Within PBE, As$_2$GaLi$_3$Mo$_2$O$_{14}$ in P$\bar{1}$ is found to have a theoretical band gap of 2.85 eV.
Within SCAN, KAs4O6I in P6/mmm (+1.5% biaxial strain in the (0001) plane, other dimensions held) is found to have a hole mass (harmonic mean over directions) of 1.188 m_e.
Al$_3$Cu in Pm$\bar{3}$m was studied in PBE, where its bulk modulus equals 94 GPa.
Experiment gives Fe (Im-3m) at ambient pressure a volume of 11.78 Å³/atom (diffraction). Within r2SCAN, alpha-Fe (under 8 GPa pressure) is found to have a volume of 11.2 Å³/atom.
When unstrained B6Ca (cubic hexaboride, Pm-3m) is measured, the band gap is 1.15 eV (single crystal, ARPES combined with RIXS and x-ray absorption). Within AM05, B$_6$Ca in Pm$\bar{3}$m (keeping the LaB$_6$ lattice) is found to have a theoretical band gap of 0.00 eV.
Mo was studied in PBE, where its density of states within about 0.2 eV of the Fermi level equals 0.632 states/eV per atom and its mean Fermi velocity equals 7.822 10⁵ m/s.
A two-dimensional (2D) nanosheet of PbSe$_3$Sn (in-plane uniaxial ε = +2.4%, ⊥ shortest lattice translation) was studied in r2SCAN+rVV10, where its density of states within about 0.2 eV of the Fermi level equals 0.343 states/eV per atom.
In experiments on unstrained O5Ta2 (Pmmm), the volume is 12.73 Å³/atom (diffraction). Within SevenNet-0 (machine-learned potential), O$_5$Ta$_2$ in Pmm2 ((001) plane strained biaxially by +3%) is found to have a volume of 13.3 Å³/atom.
Within PBE, AsCrP in C2/m is found to have a density of states within about 0.2 eV of the Fermi level of 0.311 states/eV per atom.
ZrGe3O8 in Pmmm was studied in PET-OMat-S+D3(BJ) (machine-learned potential), where its volume equals 10.5 Å³/atom.
Within PBE, AgGeMnPt in F$\bar{4}$3m (remark: doubtful: it includes the strain energy of another functional's geometry) is found to have a formation energy of -0.09 eV/atom.
Cu$_4$S$_3$Tl in P4/mmm was studied in PBE, where its volume equals 17.9 Å³/atom.